DFT results

crystal  symmetry  case  functional  volume [Å³ per atom]  experimental value
ordered MgSe₀.₅Te₀.₅  No. 122  under 1.5 GPa pressure  vdW-DF  31  -
scheelite-type barium tungstate  -  -  CHGNet 0.3.0 (machine-learned potential)  18  -
Ti3Ru  Fm-3m  -  DFT-LDA  15  -
Al₂CuNaSe₄  No. 82  -  PET-MAD-S 1.6+D3(BJ) (machine-learned potential)  24  -
hcp rhodium  No. 194  under 4 GPa pressure  MEAM (force field)  14  Rh (Fm-3m) at ambient pressure: volume = 13.75 Å³/atom (diffraction)
Be₃Cd₂S₃Se₂  No. 160  -  PET-MAD-S 1.6 (machine-learned potential)  20  -
Rb3AlGa2Bi3H3  R3  -  DFT-LDA  26  -
spinel nickel germanate  -  under 12 GPa pressure  MS-B86bl  10  -
TiRu4Al3  I4/mmm  -  rVV10  14  -
Au₄Nb  No. 12  -  BEEF-vdW  18  -
Al₂In₃PSb₄  No. 160  under biaxial strain of +1% in the (0001) plane  optB88-vdW  33  -
AgRbSe  No. 194  -  GGA-PBEsol  29  -